Computed values

Compound  Symmetry  System  Method  Volume per atom [Å^3/atom]  experiment
cubic Li<sub>4</sub>Tl<sub>3</sub>NaS<sub>4</sub>  P-43m  -  GGA-PBE  25.2  -
orthorhombic ordered Sn<sub>0.5</sub>Ge<sub>0.5</sub>Se  Pmc2<sub>1</sub>  -0.75% biaxial strain in the (001) plane  rev-vdW-DF2  25.0  -
In6PAs3Sb2  P3m1  -2.4% biaxial strain in the (0001) plane  PET-MAD-S 1.6 (machine-learned potential)  29.1  -
trigonal AlSc<sub>2</sub>N<sub>3</sub>  P-3m1  +1% uniaxial strain along [1-100]  rSCAN  10.4  -
orthorhombic AgNaS  Pnma  at 8 GPa  PBEsol+D3(BJ)  16.1  -
FeNiSe2  P-3m1  -  GGA-PBEsol  14.3  -
InGaPAs  R3m  -  GGA-PBE  25.1  -
monoclinic Mo<sub>4</sub>S<sub>6</sub>SeTe  Pm  -  PET-MAD-S 1.6+D3(BJ) (machine-learned potential)  19.0  -
tetragonal RbN<sub>2</sub>  I4/mmm  -  GGA-PBEsol  20.9  -
bcc Sn  Im-3m  -  GGA-PBEsol  26.2  Sn (I41/amd): volume = 27.06 Å³/atom (298 K, diffraction)
rhombohedral ordered Ge<sub>0.125</sub>Si<sub>0.875</sub>  R3m  +2% biaxial strain in the (0001) plane  CHGNet 0.3.0 (machine-learned potential)  21.3  -
trigonal ReMoW<sub>2</sub>Se<sub>8</sub>  P3m1  at 4 GPa  GFN1-xTB (tight binding)  17.9  -